[PBE0@PBE] Br1 I2 Na3 (P-3m1, #164), under biaxial strain of +2% in the (0001) plane: calculated smallest direct gap = 5.068 eV
[LAK] Ge2SiC (P3m1): density of states within about 0.2 eV of the Fermi level = 0.217 states/eV per atom
[PBEsol] ordered Ga0.5Al0.5P (R3m, #160), under biaxial strain of +1.5% in the (0001) plane (remark: without LO-TO splitting): highest zone-center phonon = 424 cm-1
[r2SCAN] HfZrVN3 (P3m1), -2.4% biaxial strain in the (0001) plane, other dimensions held (remark: doubtful): mean distance to the nearest neighbour = 2.145 Å, shortest distance from Zr to its first shell of neighbours = 2.211 Å, longest distance from Zr to its first shell of neighbours = 2.265 Å
[PBE] Nb1 P1 (P-6m2, #187): density of states within about 0.2 eV of the Fermi level = 0.267 states/eV per atom, mean Fermi velocity = 3.059 10⁵ m/s
[WC] Mo1 N1 W1 (R3m, #160), at p = 3 GPa: density of states within about 0.2 eV of the Fermi level = 0.544 states/eV per atom, mean Fermi velocity = 4.079 10⁵ m/s
[PBE] In2WO6 (P42/mnm), -2% biaxial strain in the (001) plane: lowest optical phonon at the zone centre (negative if imaginary) = 61.89 cm⁻¹
[PBEsol0] ordered NaCl0.8Br0.2 (R-3m, #166), under biaxial strain of -1.5% in the (0001) plane: calculated band gap = 6.10 eV
[PBEsol] Cd1 Cu1 O2 (P3m1, #156), uniaxial [0001] strain of +1.6%: volume = 13.5 Å³/atom
[MACE-MPA-0 (machine-learned potential)] Lu2 Te6 W1 (R-3, #148), at p = 1.5 GPa: volume = 29.9 Å³/atom
[PBEsol] Na3ScF6 (Fm-3m), on the lattice of Na3AlF6 (remark: doubtful: a control may not isolate what it is meant to, or may not be quite as described): hole mass (harmonic mean over directions) = 3.185 m_e
[r2SCAN] ordered Ta0.5Nb0.5As (Pm, #6): volume = 20.0 Å³/atom
[rSCAN] Mg1 Pb1 S5 Zn3 (R3m, #160) (remark: doubtful): hole mass (harmonic mean over directions) = 0.574 m_e
[LDA] BaCaRu2O6 (P4/mmm), on the lattice of BaCaSn2O6: magnetic moment = 0.33 μB/atom
[LDA] Cl2 Hg1 Na1 (P4/mmm, #123): volume = 22.6 Å³/atom
[vdW-DF-C09] HfPtSe4 (C2/m), -2% biaxial strain in the (100) plane: volume = 22.1 Å³/atom
[HSE06] Ba2SrWO6 (R-3), +1% uniaxial strain along [0001], other dimensions held: calculated smallest direct gap = 4.435 eV
[PBEsol] Cu1 K1 O2 (Cmcm, #63): lattice constant b = 11.47 Å, lattice constant c = 5.416 Å, density = 3.226 g/cm³, mean distance to the nearest neighbour = 2.030 Å [experimental value: a = 4.37, b = 11.75, c = 5.42 Å (diffraction, on the paper's own axes)]
[PET-MAD-S 1.6+D3(BJ) (machine-learned potential)] HfZrNi2Sn2 (R3m): volume = 18.5 Å³/atom
[PBEsol] In1 Pd1 (P-3m1, #164): calculated band gap = 0.00 eV [experimental value: In1 Pd1 (B2, Pm-3m): band gap = 0 eV (a metal, no gap)]
[PBE+D3(BJ)] Se2 V1 (P-3m1, #164): lattice constant a = 3.295 Å, lattice constant c = 5.986 Å, density = 6.164 g/cm³, mean distance to the nearest neighbour = 2.469 Å, shortest distance from V to another atom = 2.469 Å [experimental value: a = 3.348, c = 6.122 Å (CdI2 type)]
[PBEsol] H4MnO2Br2 (C2/m) (remark: not the ground state): largest spin moment on one atom = 4.434 μB
[HSE06] Mg2Zn2Si4P3N5 (P1): calculated band gap = 2.67 eV
[PBE] Ca1 O9 Sr2 Ti3 (Cmmm, #65) (remark: doubtful: it includes the strain energy of another functional's geometry): formation energy = -3.07 eV/atom